crystal  space group  case  functional  volume [Å³/atom]  experimental value
orthorhombic Lu2Rh2Sb  Immm  -  r2SCAN+SOC  20.1  -
tetragonal ordered CdSe0.5S0.5  P-4m2  3/3 superlattice  Stillinger-Weber (force field)  26.2  -
monoclinic Cd3ZnSe3Te  Cm  at 4.5 GPa  DFT-r2SCAN  26.6  -
brookite TiO2  Pbca  -  PET-OMat-S+D3(BJ) (machine-learned potential)  10.8  volume 10.72 Å³/atom (diffraction)
monoclinic NaO2Cl  C2/c  -  DFT-HSE06  15.6  -
monoclinic ordered W0.25Mo0.75  C2/m  -  r2SCAN+rVV10  15.6  -
rhombohedral Cs3K2AuSb2  R-3m  (0001) in-plane biaxial strain of -1.2%  optB88-vdW  40.9  -
AgCuIn  I4mm  -4.5% biaxial strain in the (100) plane  PET-MAD-S 1.6 (machine-learned potential)  16.7  -
cubic PtAlGe  F-43m  -  DFT-PBEsol  17.3  -
monoclinic ordered Sc0.25Al0.75N  Pm  -  CHGNet 0.3.0 (machine-learned potential)  11.5  -
cubic CaPdF6  Fm-3m  -  r2SCAN+SOC  17.8  CaPdF6 (R-3): volume 14.18 Å³/atom (diffraction)
monoclinic Ca2HfZrO6  C2/m  -  DFT-PBEsol  12.4  -